First-principles data

[DFT-HSE06] ordered Sn0.5Ge0.5Se0.5Te0.5 in Pm, under biaxial strain of +1.5% in the (001) plane: calculated smallest direct gap = 1.121 eV
[M08-HX] C6H4ClNO2 in P-1, P = 1.5 GPa: calculated smallest direct gap = 7.070 eV
[r²SCAN+rVV10] Pt1 S6 Sn1 Zr1 in P-31c: calculated smallest direct gap = 1.654 eV
[rVV10] C7H5P in Pc: calculated smallest direct gap = 3.020 eV
[DFT-HSE06] Al4 Bi3 In2 P3 in P3m1 (remark: doubtful): calculated smallest direct gap = 0.281 eV
[PBE0] Cs1 Na2 P1 in R3m: calculated smallest direct gap = 1.226 eV
[PBE0] Br2 I1 Pb1 Tl1 in Cmc2_1, using the CsPbIBr2 cell parameters: calculated smallest direct gap = 4.139 eV
[DFT-HSE06] Ag1 In1 S2 in R-3m, P = 8 GPa: calculated smallest direct gap = 0.827 eV; vs expt.: Ag1 In1 S2 (chalcopyrite, I-42d) at ambient pressure: band gap = 1.87 eV (direct)
[HSE06@PBE] Mg1 O6 Sn5 in P4mm: calculated smallest direct gap = 1.988 eV
[r²SCAN+SOC] Na2TiN2 in P-3m1, on the lattice of Cu2TiN2 (remark: doubtful: the gap is so narrow that the bands may be crossed or inverted): calculated smallest direct gap = 0.099 eV
[DFT-r2SCAN] ordered InP0.25As0.25Sb0.5 in Aem2, P = 0.5 GPa (remark: doubtful: the gap is so narrow that the bands may be crossed or inverted): calculated smallest direct gap = 0.093 eV
[GW (G₀W₀@HSE06)] C6H14N4O4S2 in P-1, P = 1 GPa: calculated smallest direct gap = 5.926 eV
[evGW@r²SCAN] Al2 F8 Hf1 in C2/m, under biaxial strain of +1% in the (010) plane: calculated smallest direct gap = 7.688 eV
[B1WC] Ag2 Ca1 Ge1 S3 Se1 in P2_1, using the SrAg2GeS3Se cell parameters: calculated smallest direct gap = 1.429 eV
[r²SCAN0] GaAl2Bi3 in P3m1: calculated smallest direct gap = 0.547 eV
[DFT-HSE06] Ag1 C2 N3 in Pnma, under biaxial strain of +3% in the (001) plane: calculated smallest direct gap = 5.184 eV
[HSE06+D3(BJ)] C8H6N2O2S4 in P-1, P = 1.5 GPa: calculated smallest direct gap = 1.763 eV, hole mass (harmonic mean over directions) = 0.626 m_e
[DFT-HSE06] Hf1 Ni4 Sb4 Ti2 in Ama2, using the HfTi2Pt4Sb4 cell parameters: calculated smallest direct gap = 0.794 eV
[DFT-HSE06] CsHgTlCl6 in P312, +2% uniaxial strain along [11-20]: calculated smallest direct gap = 3.334 eV, energy relative to the unstrained cell = 0.206 meV/atom, uniaxial stress, positive in tension = 0.113 GPa
[BEEF-vdW] Al2 C6 Cl10 N2 S4 in P-1, P = 1.5 GPa: calculated smallest direct gap = 0.835 eV
[DFT-HSE06] SnO2 in Fd-3m, -2.4% uniaxial strain along [110]: calculated smallest direct gap = 3.701 eV, energy relative to the unstrained cell = 4.661 meV/atom, uniaxial stress, positive in tension = -4.003 GPa; vs expt.: unstrained SnO2 (rutile, P42/mnm): band gap = 3.54 eV (298 K, direct)
[DFT (LDA)] C10H6N2Se2 in P-1: calculated smallest direct gap = 0.450 eV
[GLLB-SC] Pb2ZrTiN4 in P4mm: calculated smallest direct gap = 1.314 eV
[PBE0] As2 Te1 Zn1 in R3m: calculated smallest direct gap = 1.816 eV
[DD-r²SCANH] C4H12F4O2Se2Sn2 in P-1, P = 0.5 GPa: calculated smallest direct gap = 6.526 eV
[DFT-HSE06] Na2 O1 in Fd-3m, (111) plane strained biaxially by +2%, remaining dimensions unchanged: calculated smallest direct gap = 2.339 eV, energy relative to the unstrained cell = 3.474 meV/atom, mean in-plane stress, positive in tension = 0.659 GPa
[N12] ordered AlAs0.75Sb0.25 in R3m, uniaxial strain ∥ [0001]: +1%: calculated smallest direct gap = 0.759 eV
[DFT-HSE06] ordered GaTa0.25Nb0.75O4 in C2, uniaxially strained by -3.6% along [001], zero transverse strain: calculated smallest direct gap = 5.005 eV, energy relative to the unstrained cell = 16.21 meV/atom, uniaxial stress, positive in tension = -13.49 GPa
[revPBE0] F6 Ga1 K2 Li1 in Fm-3m: calculated smallest direct gap = 9.741 eV
[GW (G₀W₀@PBEsol)] Ba2 Bi1 O6 Ta1 in R-3, P = 6 GPa: calculated smallest direct gap = 3.467 eV, median energy of the optical transitions = 8.265 eV; vs expt.: Ba2 Bi1 O6 Ta1 (R-3): band gap = 3.2 eV (film, 40 nm, optical absorption)
[DFT-PBEsol] P4 Sn3 in P-43m: calculated smallest direct gap = 0.769 eV
[DFT-HSE06] CuIn2AsSe2 in I-4m2: calculated smallest direct gap = 0.542 eV